Computed values

YAlC (Cmcm, #63)
functional: rev-vdW-DF2
ΔHf: -0.50 eV per atom

stannite Cu2ZnSiTe4 (I-42m)
functional: DD-r2SCANH with spin-orbit coupling
DD-r²SCANH Eg(min. direct) − Eg(fundamental): 0.09 eV

Ti5Si3N (P6_3/mcm, #193)
functional: r2SCAN, from the optical spectrum
ωp,intra: 2.61 eV

RbRhBi3 (P2_1/m, #11)
functional: r2SCAN+rVV10, for the best-conducting or the mean polarisation
remark: above a zero of ε1 at 1.53 eV that is too damped to count
lowest plasmon energy (best-conducting or mean polarization): 10.58 eV

LuIrSn (P-62m, #189), gap: HSE06, wavelength: 193, period: 100, width: 30, height: 150
functional: r2SCAN, with independent particles
thin-film refractive index (n) at λ = 193 nm: 1.55
extinction coefficient k of the film at 193 nm: 2.21

scheelite SrWO4
functional: r²SCAN
κL along the highest-κ direction at 300 K (r2SCAN, BTE): 3.17 W m-1 K-1

Sn5S6 (C2/m, #12), element: Sn
functional: r2SCAN+rVV10
site-to-site spread in ¹¹⁹Sn isomer shift (δ_max − δ_min): 2.32 mm/s
¹¹⁹Sn quadrupole splitting: 1.04 mm/s

α-LiIO3
functional: r²SCAN
volume: 13.4 Å^3/atom
expt.: volume = 13.44 Å³/atom (diffraction)

Ca5Ge3O11 (P-1)
functional: r2SCANh
ΔHf: -2.73 eV per atom

Sr2Sb2O7 (Imma, #74)
functional: HSE
calculated band gap: 3.41 eV
expt.: band gap = 3.86 eV (powder, UV-vis diffuse reflectance)

Ga4SiSb2Se (I-42m, #121)
functional: r2SCAN+rVV10
magnetic moment per atom: 0.00 μB per atom

ZnNi2O4 (I4_1/a, #88)
functional: Meep, on r2SCAN with the gap of HSE06
wire-grid polarisation extinction ratio for 248 nm light: 30.2 dB
wire grid polarizer transmission (248 nm): 45 %

MgCd3Se4 (P-43m), temperature: 300, grain: 20, mass of: Mg, mass: 112.4
functional: Boltzmann equation in r2SCAN+rVV10, with Mg's mass set to 112.4
κl,avg (T = 300 K, grain size 20 nm, BTE/r2SCAN, mass of one species altered): 1.62 W m-1 K-1

Pd3Sn4 (C2/m, #12)
functional: r²SCAN
magnetic moment per atom: 0.00 μB per atom

Rb2As3 (Fmmm, #69)
functional: HSE06, of the electrons alone, at long wavelengths
optical birefringence: 0.372
refractive index n: 2.213

Y2CuGaGe2 (Imm2, #44)
functional: r²SCAN
magnetic moment per atom: 0.00 μB per atom